Calculated properties

[hybrid DFT (HSE06)] TiNi4Au (F-43m), at 10 GPa: calculated bandgap energy = 0.00 eV
[DFT (r2SCAN)] NbCo6Cu5 (Cmmm) (remark: doubtful: it relaxed to a cell whose proportions differ from the given one's by over 8%): magnetic moment = 0.82 Bohr magnetons per atom
[PET-OMat-S (machine-learned potential)] Ir3FeHf2 (Cmmm) (remark: without LO-TO splitting): highest phonon wavenumber at q = 0 (without LO–TO splitting) = 195 cm^-1
[rev-vdW-DF2] PdSBr (C2/m): V/N = 22.9 Å³ per atom
[DFT-PBEsol] Ti2La2O5Se2 (I4/mmm): photon energy at which the absorption coefficient reaches 10 μm⁻¹ = 2.172 eV, optical reflectivity at a wavelength of 589 nm = 29.27 %, real part of the complex refractive index at 589 nm = 3.303, extinction coefficient k at 589 nm = 0.405, real part of the complex refractive index at 193 nm = 1.876, extinction coefficient k at 193 nm = 1.569
[DFT-PBEsol] Cr4GdC4 (I4/m): formation energy from the elements = -0.26 eV atom⁻¹
[hybrid DFT (HSE06)] Ni3Pd3Co4 (P3m1), -2% axial strain in the [11-20] direction: average DOS within approximately ±0.2 eV of the Fermi level = 0.334 states/eV per atom, spin polarisation in the vicinity of the Fermi level = -29.77 %, largest local magnetic moment (spin contribution) = 2.252 μB
[DFT-PBEsol] YSc2In2N5 (I4/mmm) (remark: without LO-TO splitting): highest phonon wavenumber at q = 0 (without LO–TO splitting) = 604 cm^-1
[TASK] SNAS (Sr3Al3Si2NbO14) (remark: doubtful): m_h* (harmonic average over directions) = 3.008 mₑ
[PBE0-1/3] PtSr2O4 (Cmmm): calculated direct band gap = 4.452 eV
[HSE06+D3] C5H3I2N (Fmm2), pressurized to 3 GPa: effective mass of electrons = 0.70 mₑ
[rVV10] C3H12AlN (R3m), on the lattice of C3H12GaN: effective mass of electrons = 1.71 mₑ
[DFT (r2SCAN)] Mn2B (I4/mcm): average DOS within approximately ±0.2 eV of the Fermi level = 0.789 states/eV per atom
[DFT (r2SCAN)] SnGe3Te4 (Pmmm): longest Ge bond length in the first coordination shell = 3.056 angstrom
[DFT-PBEsol] In2CoNiSn2 (R3m), +1.6% biaxial strain in the (11-20) plane: V/N = 19.4 Å³ per atom
[DFT (r2SCAN)] TeO2 (Ima2), +4.5% shear strain between [001] and [100]: calculated bandgap energy = 3.19 eV [expt.: unstrained TeO2 (α, P41212): optical gap = 3.75 eV]
[SCAN+rVV10] HfZr7 (Immm): average DOS within approximately ±0.2 eV of the Fermi level = 1.005 states/eV per atom
[DFT (r2SCAN)] Sn2Pb2GeSTe4 (Imm2), +1% biaxial strain in the (001) plane: longest Te bond length in the first coordination shell = 3.478 angstrom, ε_⊥ (normal to the (001) plane) = -0.068 %
[rVV10] C2H6Hg2O6S2 (C2/c), pressurized to 6 GPa: m_h* (harmonic average over directions) = 1.464 mₑ
[BEEF-vdW] AgCo4Ni3 (P3m1), -2.25% biaxial strain in the (0001) plane, other dimensions held: magnetic moment = 1.05 Bohr magnetons per atom
[r2SCAN+D3(BJ)] CSe2 (P42/mnm), at 3 GPa (remark: doubtful): m_h* (harmonic average over directions) = 0.537 mₑ
[LDA (VWN)] TlPt2Np2 (P4/mbm) (remark: not the ground state): magnetic moment = 1.46 Bohr magnetons per atom
[optB88-vdW] In2Ti6N (P-3m1), pressurized to 4.5 GPa: average DOS within approximately ±0.2 eV of the Fermi level = 1.186 states/eV per atom
[rVV10] CAsF5N2OTe2 (P21/c): effective mass of electrons = 1.81 mₑ
[DFT-PBEsol] TiPtCo2Ge (Amm2), pressurized to 6 GPa: a-axis lattice constant = 4.613 angstrom, cell length b = 4.109 angstrom, lattice constant c = 7.611 angstrom, mass density = 9.979 g/cc, mean nearest-neighbor separation = 2.331 angstrom, mean bond length between the Ti site and its 7 nearest neighbours = 2.610 angstrom
[DFT-PBEsol] Al5Zn3Sr2 (P-4m2) (remark: without LO-TO splitting): highest phonon wavenumber at q = 0 (without LO–TO splitting) = 336 cm^-1
[DFT-PBEsol] CoRuSc4 (I422), pressurized to 4 GPa: V/N = 17.9 Å³ per atom
[HSE06+D3] HgCl2 (Pnma): calculated direct band gap = 4.347 eV [expt.: band gap = 4.4 eV]
[HSE06+D3] SbOCl (P4/nmm): V/N = 18.0 Å³ per atom [expt.: SbOCl (P21/c): volume = 22.66 Å³/atom (diffraction)]
[PET-MAD-S 1.6 (machine-learned potential)] TiV2Si2C5 (P3m1), +1% biaxial strain parallel to (0001): V/N = 11.5 Å³ per atom
[DFT-PBEsol] NiCo3Fe3 (I4mm), -1.2% biaxial strain parallel to (110): magnetic moment = 1.79 Bohr magnetons per atom
[MS0] SnMgNa2SSe3 (Cm): effective mass of electrons = 0.31 mₑ